Computed values

With DFT-HSE06, we obtain for the (001) surface of CuTaS3 in Pnma (17.5 Å film) a calculated band gap E_g of 1.21 eV. As measured, bulk CuTaS3 (Pnma) has a band gap of 1.24 eV (photoluminescence).

Calculations on Au2CaO4 in I4_1/a, #88 with revPBE yield a calculated band gap E_g of 1.43 eV.

With DFT-r2SCAN, we obtain for the (0 1 0) As6GaIn5 surface in Cm, #8 (t_film = 6.5 Å) a calculated band gap E_g of 0.83 eV.

Calculations on AgCr2K3O8 in P-3m1, #164 with DFT-r2SCAN yield a calculated band gap E_g of 2.60 eV.

With PBE0@PBE, we obtain for the (10-10) surface of PbCdS2 in R-3m (6.9 Å film) a calculated band gap E_g of 2.55 eV.

With DFT-HSE06, we obtain for tetragonal SiS2 in I-42d a calculated band gap E_g of 4.34 eV.

With HSE06@PBE, we obtain for the (100) surface of AlPO4 in I-4 (5.1 Å film) a calculated band gap E_g of 7.28 eV. In the lab, bulk AlPO4 (phase not stated) shows an optical gap of 8.1 eV.

Calculations on a (100)-oriented slab of O2Zr (around 9 Å in thickness) with HSE03 yield a calculated band gap E_g of 4.05 eV.

Calculations on the (0 0 1) Ge2Si3 surface in C2/m, #12 (slab thickness 5.3 Å, H-passivated) with HSE06@PBE yield a calculated band gap E_g of 2.94 eV.

With DFT-HSE06, we obtain for a 2D slab of C2FeN2Te2 in C2/m, #12 (layer count 2) (remark: doubtful) a calculated band gap E_g of 2.19 eV.

With DFT-r2SCAN, we obtain for Ag9Ga2Sn in P-3m1, #164 a calculated band gap E_g of 0.00 eV.

With HSE06@PBE, we obtain for the (1 0 0) BO4Sb surface in I-4, #82 (t_film = 7.2 Å) a calculated band gap E_g of 4.68 eV.

With DFT (LDA), we obtain for a (101)-oriented slab of FeNi (≈10 Å thick, Fe → Mn substitution at the outermost Fe sites) a calculated band gap E_g of 0.00 eV.

Calculations on a 2D slab of Br3Cl3Cr2 with DFT-HSE06 yield a calculated band gap E_g of 3.36 eV.

With DFT-HSE06, we obtain for Cr3N6NbTa2 in P31m, #157 a calculated band gap E_g of 0.00 eV.

With HSE06@PBE, we obtain for Au2Br3Cs2I3 in Fmm2, #42 a calculated band gap E_g of 1.03 eV.